Calculated properties

hexagonal NbHfN2 (#194) | r²SCAN | calculated bandgap 0.00 eV
monoclinic Mo4TiN3 (#11) | r²SCAN | calculated bandgap 0.00 eV
tetragonal V6Zn7Mg2O24 (#82) | HSE | calculated bandgap 4.50 eV
triclinic Re2PS4I2 (#2) | HSE | calculated bandgap 1.92 eV
rhombohedral Mo2CuNaN4 (#166) | r2SCAN+rVV10 | calculated bandgap 0.00 eV
tetragonal Be4TeS3 (#121) | G0W0 with spin-orbit coupling | calculated bandgap 3.73 eV
monoclinic GaZnGeN3 (#9) | HSE | calculated bandgap 3.22 eV; vs observed: GaZnGeN3 (alloy, P63mc): band gap = 3.03 eV (diffuse reflectance)
Li2MgCdBi2 (P-4m2) | r2SCAN+rVV10 (remark: without spin-orbit coupling) | calculated bandgap 0.24 eV
monoclinic CuCsPTeSe2 (#14) | HSE | calculated bandgap 2.34 eV
tetragonal AlAgGe2P4 (#121) | HSE | calculated bandgap 0.70 eV
trigonal Mo4W2Nb3 (#164) | r²SCAN | calculated bandgap 0.00 eV
orthorhombic InS (#61) | DD-RSH-CAM with spin-orbit coupling | calculated bandgap 2.56 eV; vs observed: InS (orthorhombic, Pnnm): band gap = 2.11 eV (single crystal, 10 K, optical absorption)